{"compound": "Na3SeO4H", "space_group": "P-43m", "method": "r2SCAN", "E_form [eV atom⁻¹]": -1.20}
{"compound": "Pb3Si5", "space_group": "I-42m", "method": "r2SCAN", "E_form [eV atom⁻¹]": 0.33}
{"compound": "PoSe2", "space_group": "C2/m", "method": "PET-MAD-S 1.6+D3(BJ) (machine-learned potential)", "E_form [eV atom⁻¹]": -0.04}
{"compound": "Ba2HfZrN4", "space_group": "I-4", "method": "SCAN", "E_form [eV atom⁻¹]": -1.47}
{"compound": "Cu2MgSiO4", "space_group": "C2/m", "method": "PBEsol", "E_form [eV atom⁻¹]": -1.87}
{"compound": "A15 trimolybdenum silicide", "space_group": "Pm-3n", "method": "optB86b-vdW", "E_form [eV atom⁻¹]": -0.31, "measured": "formation enthalpy -122 kJ/mol (molten-electrolyte EMF)"}
{"compound": "Ti3Mo2Si3C8", "space_group": "P3m1", "method": "HSE06", "E_form [eV atom⁻¹]": 0.05}
{"compound": "NbPt2S6", "space_group": "C2/m", "method": "HSE06", "remark": "doubtful: it includes the strain energy of another functional's geometry", "E_form [eV atom⁻¹]": -0.57}
{"compound": "Ag2CdGeS2Se2", "space_group": "Fmm2", "method": "PBEsol", "E_form [eV atom⁻¹]": -0.29}
{"compound": "Ta3MoC4", "space_group": "Pmmm", "method": "PBEsol", "E_form [eV atom⁻¹]": -0.49}
{"compound": "Mo2Ta2C3", "space_group": "C2/m", "method": "PET-OMat-S (machine-learned potential)", "E_form [eV atom⁻¹]": -0.41}
{"compound": "CuIn5S4Se4", "space_group": "P-42m", "method": "LDA", "remark": "doubtful: it includes the strain energy of another functional's geometry", "E_form [eV atom⁻¹]": -0.51}